Computed values

Task: estimate the r2SCAN result for Cs<sub>2</sub>AgAs (No. 63) (+3% biaxial strain in the (001) plane).
Answer: unit-cell parameter a 11.51 Å, unit-cell edge length b 8.431 Å, c lattice constant 6.299 Å, D<sub>calc</sub> 4.874 g/cm3, avg. NN distance r<sub>NN</sub> 3.184 Å and minimum first-shell coordination distance d<sub>min</sub> of Ag 2.550 Å

Task: estimate the r2SCAN result for Cu2GeSSe2 (Cmc21).
Answer: unit-cell parameter a 11.58 Å, unit-cell edge length b 6.660 Å, c lattice constant 6.350 Å, D<sub>calc</sub> 5.287 g/cm3 and avg. NN distance r<sub>NN</sub> 2.300 Å

Task: estimate the r2SCAN result for In<sub>2</sub>Al<sub>5</sub>As<sub>4</sub>Bi<sub>3</sub> (No. 160).
Answer: unit-cell parameter a 4.297 Å, c lattice constant 74.18 Å, D<sub>calc</sub> 5.422 g/cm3, avg. NN distance r<sub>NN</sub> 2.566 Å, minimum first-shell coordination distance d<sub>min</sub> of Al 2.462 Å and maximum first-shell Al–neighbour separation r<sub>max</sub> 2.731 Å

In the lab, GeS2 (Fdd2) shows a = 11.66, b = 22.34, c = 6.86 Å (diffraction, on the paper's own axes) and a density of 2.94 g/cm³ (orthorhombic, 287 K).
Task: estimate the r2SCAN result for GeS<sub>2</sub> (No. 43).
Answer: unit-cell parameter a 11.27 Å, unit-cell edge length b 22.70 Å, D<sub>calc</sub> 2.722 g/cm3, avg. NN distance r<sub>NN</sub> 2.226 Å, minimum first-shell coordination distance d<sub>min</sub> of S 2.224 Å and maximum first-shell S–neighbour separation r<sub>max</sub> 2.230 Å